Al8Te2Se3S3 [No. 8]; rev-vdW-DF2; electron effective mass 0.45 mₑ
Zn4SSe2Te [P3m1]; HSE03; calculated electronic band gap 1.24 eV
tantalum molybdenum sulfide (TaMoS4) [No. 160]; PBE+D3(BJ); mean density of states in a window of roughly ±0.2 eV centred on E_F 0.380 states/eV per atom
ScGaAl2P4 [P4/mmm], +1% biaxial strain in the (001) plane; DFT-r2SCAN; calculated electronic band gap 0.00 eV
thortveitite (Sc2Si2O7), under biaxial strain of +1% in the (001) plane; DFT-PBE; calculated E_g^dir 4.440 eV
L10 CoPt [P4/mmm], spins alternating (001) planes; DFT-PBE; mean density of states in a window of roughly ±0.4 eV centred on E_F 1.337 states/eV per atom; highest spin moment of any atom 1.885 Bohr magnetons; E − E(FM start) 34.08 meV per Co atom; vs experiment: CoPt (P4/mmm): ordered moment 1.7 μB (for Co, on a powder)
lead hafnium zirconium oxide (Pb2HfZrO6) [No. 123]; DFT (LDA) (remark: doubtful); orientationally averaged effective hole mass (harmonic average) 1.587 mₑ
ε-V2LiO5; DFT-r2SCAN; atomic volume 11.5 Å^3/atom; vs experiment: V2LiO5 (Cmcm): volume 12.53 Å³/atom (diffraction)